Simulation summary

DFT-r2SCAN gives Hf2NiPt5Si8 (Pm, No. 6) a near-Fermi-level density of states (DOS, window half-width ≈ 0.4 eV) of 0.442 states/eV per atom.

DFT-PBEsol gives Tc (technetium) (Fm-3m, No. 225) a near-Fermi-level density of states (DOS, window half-width ≈ 0.4 eV) of 1.076 states/eV per atom, a ħω_p (directional average) of 10.65 eV and a ρ0λ averaged over transport directions of 3.429 10⁻¹⁶ Ω m².

revTPSS predicts that hexagonal FeMnP has a near-Fermi-level density of states (DOS, window half-width ≈ 0.4 eV) of 0.526 states/eV per atom, a spin polarisation near the Fermi level of -51.26 % and a largest atomic spin magnetic moment of 2.939 Bohr magnetons. As measured, FeMnP (Pnma) has an ordered moment of 2.6 μB (for Mn).

DFT-r2SCAN predicts that Ag substituting for Cd in Cd2Al5 (I4/mmm) (1 in 10) has a near-Fermi-level density of states (DOS, window half-width ≈ 0.4 eV) of 0.347 states/eV per atom.

DFT (LDA) predicts that substitutional bismuth on the niobium site (BiNb) (next to 6 S) in NbSSe (P-6m2, No. 187) (1 out of 8) has a near-Fermi-level density of states (DOS, window half-width ≈ 0.4 eV) of 0.565 states/eV per atom.

DFT-PBE predicts that substitutional aluminum on the silicon site (AlSi) (site 1 of 2) in BaSi4Sr (P2/m, No. 10) (1 out of 16) has a near-Fermi-level density of states (DOS, window half-width ≈ 0.4 eV) of 0.333 states/eV per atom.

DFT-PBE predicts that B4N3P (Cm, No. 8) has a near-Fermi-level density of states (DOS, window half-width ≈ 0.4 eV) of 0.155 states/eV per atom.

DFT-r2SCAN predicts that the neutral sulfur vacancy (VS) in zirconium carbosulfide MAX phase (periodic cell with 32 atoms) has a near-Fermi-level density of states (DOS, window half-width ≈ 0.4 eV) of 0.272 states/eV per atom.